Calculated properties

Task: estimate the DFT (LDA) result for α-tantalum hemicarbide (P-3m1) (-1% (0001) biaxial strain) (remark: doubtful: the k-mesh, or the interpolation on it, may be too coarse).
Answer: DOS within ~0.2 eV of EF 0.227 states/eV per atom and average Fermi velocity 3.937 10⁵ m/s

Task: estimate the DFT-PBEsol result for fcc cobalt.
Answer: DOS within ~0.2 eV of EF 1.141 states/eV per atom, average Fermi velocity 3.756 10⁵ m/s, spin polarization ratio near the Fermi energy -73.13 % and maximum atom-resolved spin moment 1.665 μ_B
Experimentally, Co (cubic close-packed (fcc), nanocrystalline, Fm-3m) has an ordered moment of 1.8 μB (film, 21.6 nm, for Co, 300 K, SQUID magnetometry).

Task: estimate the WC result for TiTaSiGe (Pmmm).
Answer: DOS within ~0.2 eV of EF 0.479 states/eV per atom

Q: What does vdW-DF-cx give for Ni3Ag3Sn2 (Amm2)?
A: The DOS within ~0.2 eV of EF is 0.601 states/eV per atom.

Task: estimate the DFT (LDA) result for NbW2Si6 (C2/m).
Answer: DOS within ~0.2 eV of EF 0.258 states/eV per atom

Task: estimate the DFT-r2SCAN result for NbMoCo6 (P-6m2).
Answer: DOS within ~0.2 eV of EF 0.944 states/eV per atom

Task: estimate the SCAN result for TaCo (Pm-3m) (remark: not the ground state; doubtful).
Answer: DOS within ~0.2 eV of EF 0.327 states/eV per atom

Task: estimate the DFT-r2SCAN result for Co2NiSi6 (Immm).
Answer: DOS within ~0.2 eV of EF 0.206 states/eV per atom

Task: estimate the DFT-PBE result for Ir2ZnSi2 (P-3m1) (ε_biax = +1.5% in the (0001) plane, all other strains zero).
Answer: DOS within ~0.2 eV of EF 0.326 states/eV per atom, strain energy Es 8.120 meV per atom and mean in-plane stress (negative in compression) 5.633 GPa

Task: estimate the DFT-PBE result for Ag2CoSn (Fm-3m) (remark: doubtful: the run may have ended in a false, metastable or unconverged electronic or spin state).
Answer: DOS within ~0.2 eV of EF 0.798 states/eV per atom, average Fermi velocity 3.419 10⁵ m/s, spin polarization ratio near the Fermi energy -62.57 % and maximum atom-resolved spin moment 1.588 μ_B

Q: What does DFT-PBE give for lutetium dihydride (Fm-3m) (keeping the LaH2 lattice)?
A: The DOS within ~0.2 eV of EF is 0.258 states/eV per atom, the average Fermi velocity is 6.094 10⁵ m/s, the VRH shear modulus G is 23.73 GPa, the E_Hill is 45.25 GPa, the C11 is 51.02 GPa and the C12 is -4.81 GPa.

Task: estimate the SCAN result for Nb3WC2 (Cm) (+0.5% uniaxial strain along [001]).
Answer: DOS within ~0.2 eV of EF 0.394 states/eV per atom